r2SCAN meta-GGA predicts that TiNb2Mn3 in P4/mmm, no. 123 has a calculated bandgap energy of 0.00 eV.
HSE06 hybrid DFT gives BaFe2AsP in I4mm a calculated bandgap energy of 0.17 eV.
r2SCAN meta-GGA gives KNb8O14 in Pbam a calculated bandgap energy of 0.00 eV.
HSE06 hybrid DFT gives FeTi(PO4)2 in P21/m, no. 11 a calculated bandgap energy of 2.09 eV.
HSE06 hybrid DFT gives RbK3(SO4)2 in P-3m1, no. 164 a calculated bandgap energy of 6.20 eV.
HSE06 hybrid DFT predicts that Zn2Mn3O8 in P63mc, no. 186 has a calculated bandgap energy of 2.83 eV.
HSE06 hybrid DFT predicts that K2Li14Zr3O14 in Immm, no. 71 has a calculated bandgap energy of 6.13 eV.
r2SCAN meta-GGA gives Sc10In3Bi3 in P-62m a calculated bandgap energy of 0.00 eV.
HSE06 hybrid DFT predicts that RbMnP2Se7 in P1, no. 1 has a calculated bandgap energy of 0.14 eV.
HSE06 hybrid DFT gives KNb3O6(TeO3)2 in Pbcm, no. 57 a calculated bandgap energy of 3.87 eV.
HSE06 hybrid DFT gives NbSe5 in Cmcm, no. 63 a calculated bandgap energy of 0.00 eV.
HSE06 hybrid DFT gives LiMn(PO4)F in P-1, no. 2 a calculated bandgap energy of 3.12 eV.
HSE06 hybrid DFT predicts that Zr5TiN6 in C2/m has a calculated bandgap energy of 0.00 eV.
HSE06 hybrid DFT gives tetragonal In2S3 a calculated bandgap energy of 1.87 eV. Experiment gives In2S3 (I41/amd) a band gap of 2.0 eV (beta, tetragonal, single crystal, optical absorption).
HSE06 hybrid DFT gives Ba2CrH7 in C2/c, no. 15 a calculated bandgap energy of 4.21 eV.
r2SCAN meta-GGA gives Ca3Ni7Al2 in R-3m, no. 166 a calculated bandgap energy of 0.00 eV.